Calculated properties

1. triclinic Mg4 S5 Se3 [P1]: MACE-MPA-0 (machine-learned potential) modulus of rigidity (Hill average) 16.49 GPa, modulus of elasticity (Hill average) 44.24 GPa, VRH Poisson's ratio 0.341, longitudinal wave speed cL in a polycrystal 4.734 km/s, shear sound speed (polycrystalline) 2.325 km/s, θD from elastic constants 275.6 K
2. trigonal In1 N6 Sc2 Y3 [P3m1]: PET-MAD-S 1.6 (machine-learned potential) wavenumber of the lowest-lying optical phonon at the Brillouin zone centre (negative if imaginary) 77.84 1/cm
3. hexagonal Mo3 Te8 V1 [P-6m2]: GGA-PBE largest local magnetic moment (spin contribution) 0.883 μB
4. rhombohedral Cr2 La1 O6 Y1 [R3], +1% [0001] uniaxial strain: MACE-MPA-0 (machine-learned potential) strain energy per atom 0.594 meV per atom, tension-positive uniaxial stress 1.573 GPa
5. cubic Cu1 Ti3 [Pm-3n]: LAK (remark: doubtful: the average over energy may be far from the value at the Fermi level itself, and can even change the other way) density of states within about 0.2 eV of the Fermi energy 1.168 states/eV per atom
6. trigonal Ge3 Sn1 [P-3m1], (0001) in-plane biaxial strain of +1.6%: GGA-PBEsol (remark: without LO-TO splitting) top zone-centre optical mode 267 1/cm
7. hexagonal Ga2 Se1 Te1 [P-6m2]: PBE+rVV10L (remark: doubtful: the gap is so narrow that the bands may be crossed or inverted) calculated electronic band gap 0.1 eV [observed: GaTe0.5Se0.5 (alloy, monoclinic, C2/m): band gap = 1.8 eV (nanostructure, photoluminescence)]
8. Sc4InN5 [C2/m], -1% uniaxial strain along [010]: GGA-PBEsol largest In–ligand distance in the first coordination shell 2.322 Å, average transverse strain 0.211 %
9. trigonal Nb2 S1 Se3 [P-3m1]: GFN1-xTB (tight binding) (remark: without LO-TO splitting) top zone-centre optical mode 325 1/cm
10. trigonal Ge2 Sb1 Sc1 Te5 [P3m1], -1% [1-100] uniaxial strain: GLLB-SC CBM effective mass 0.47 m0
11. cubic As4 Ga1 In3 [P-43m], +1.6% [111] uniaxial strain: HSE calculated minimum direct energy gap 0.229 eV [observed: unstrained As4 Ga1 In3 (alloy, F-43m): band gap = 0.57 eV (13 K, photoluminescence)]
12. trigonal Cd2 Mg1 S4 Zn1 [P3m1], under biaxial strain of +1.5% in the (0001) plane, other dimensions fixed: HSE06@PBE calculated minimum direct energy gap 2.570 eV
13. NbTi5O12 [C2/m], -2.4% biaxial strain in the (001) plane, other dimensions held: GFN1-xTB (tight binding) strain energy per atom 11.56 meV per atom, average in-plane stress (tensile positive) -8.753 GPa
14. monoclinic Cd1 Hg1 S4 Zn2 [Cm]: GGA-PBE (remark: doubtful) static εr 12
15. tetragonal barium metatitanate: DFT-LDA E_f -3.5 eV atom⁻¹ [observed: formation enthalpy = -1659.8 kJ/mol (298 K)]
16. hexagonal Fe3 Se3 Tl1 [P63/m]: GGA-PBE calculated electronic band gap 0.0 eV
17. orthorhombic Al2 As6 In5 P1 [Imm2]: PBE0 calculated minimum direct energy gap 1.527 eV
18. Se8 Sn1 Ta3, two-dimensional structure, in the unit cell of Ti3SnSe8: GGA-PBE density of states within about 0.2 eV of the Fermi energy 0.498 states/eV per atom
19. hexagonal Cr2 Sb1 Te1 [P-6m2]: HSE magnetic moment 1.7 μB/atom
20. Br2 Co1 S2 W1, two-dimensional structure: DFT-LDA calculated electronic band gap 0.0 eV
21. tetragonal Al5 As1 P4 [I-4m2]: PET-OMAD-S (machine-learned potential) compression modulus 80 GPa
22. cubic sodium iodide [Fm-3m]: PBE+SOC CBM effective mass 0.26 m0
23. Cd4ZnTe5 [Cm], -0.5% biaxial strain in the (001) plane: GGA-PBEsol directional harmonic mean hole mass ⟨1/mh*⟩⁻¹ 0.150 m0, strain energy per atom 0.346 meV per atom, average in-plane stress (tensile positive) -0.287 GPa
24. B2 RuAl [Pm-3m], -2.4% biaxial strain in the (001) plane: GGA-PBEsol ρ 8.267 g cm⁻³, mean nearest-neighbour distance 2.558 Å, shortest Al–neighbor distance in the first coordination shell 2.558 Å, largest Al–ligand distance in the first coordination shell 2.558 Å, εzz (z normal to the (001) plane) 2.421 % [observed: unstrained RuAl (B2, Pm-3m): density = 7.95 g/cm³]